| Compound | Space group | System | expt. | Theory | Remark | Ionisation energy [eV] |
|---|---|---|---|---|---|---|
| MgSiO3 perovskite | - | (001) face, 7.1-Å-thick slab | - | DFT (PBEsol) | - | 6.68 |
| Ruddlesden–Popper KLaTiO4 | - | (100) face, 7.6-Å-thick slab | - | r2SCAN meta-GGA | - | 4.76 |
| InGaAlSb3 | Imm2 | (100) surface, 6.7 Å film | - | HSE06 hybrid DFT | - | 4.96 |
| orthorhombic Ga3Al2Sb5 | Imm2 | (100) face, 4.3-Å-thick slab | - | DFT (PBEsol) | - | 4.95 |
| MgCdTe2 | R3m | (11-20) surface, 7.0 Å film | - | LAK | - | 5.70 |
| chalcopyrite CuInSe2 | I-42d | (110) face, 6.2-Å-thick slab | CuInSe2 (I-42d): ionisation energy 5.65 eV (single crystal, (011) face, photoelectron spectroscopy) | DFT (PBE) | - | 5.15 |
| trigonal LiGaS2 | P3m1 | (11-20) face, 3.8-Å-thick slab | - | PBE0@PBE | - | 7.72 |
| AsSbBr3I3 | - | sheet | - | revPBE | doubtful | 6.58 |
| WMoTe4 | Cm | sheet, 2 layers | - | rVV10 | doubtful | 4.88 |
| trigonal MgZnSe2 | P3m1 | (11-20) face, 10.2-Å-thick slab | - | DFT (PBE) | - | 5.94 |
| AgGaS2 | - | (110) film, film thickness ~8 Å, plane indexed on the ordered lattice, Te replacing the outermost S atoms | - | DFT (PBE) | - | 5.54 |
| hexagonal BAs | P63/mmc | sheet, 1-layer slab | - | DFT (PBE) | - | 4.80 |
| monoclinic InGaAlP3 | Cm | (010) face, 6.0-Å-thick slab | - | DFT (PBE) | - | 5.46 |
| hexagonal WS2 | P63/mmc | sheet, 3 layers thick | WS2 (R3m): ionisation energy 5.74 eV (film, 1 layer) | HSE06@PBE | - | 5.33 |
| rhombohedral NaBiS2 | R-3m | (11-20) face, 16.3-Å-thick slab | - | rSCAN | - | 5.05 |
| Ge | Ia-3 | (110) surface, 5.0 Å film, hydrogen-capped | - | PW91 | - | 4.88 |
| alpha-cristobalite SiO2 | P41212 | (100) surface, 10.0 Å film | SiO2 (amorphous): ionisation energy 9.4 eV | SCAN | - | 7.81 |
| orthorhombic PbBr2 | Cmce | sheet, 1-layer slab | - | DFT-LDA | - | 6.93 |
| rhombohedral BiSbSeTe2 | R3m | sheet, 1-layer slab | - | DFT-LDA | - | 5.17 |
| rock-salt LiBr | Fm-3m | (001) surface, 13.5 Å film | - | revPBE+D3(BJ) | - | 6.77 |
| orthorhombic GeSiO4 | C2221 | (110) face, 10.2-Å-thick slab | - | DFT-LDA | - | 8.73 |
| tetragonal Cs2TiBrICl4 | I4mm | (100) face, 7.4-Å-thick slab | - | DFT-LDA | - | 6.45 |
| KCl | - | (110) film, ca. 11 Å thick, outermost potassium exchanged for silver | - | r2SCAN meta-GGA | - | 7.28 |
| CdBiO2Br | P21/m | (010) surface, 4.2 Å film | - | DFT (PBE) | - | 6.56 |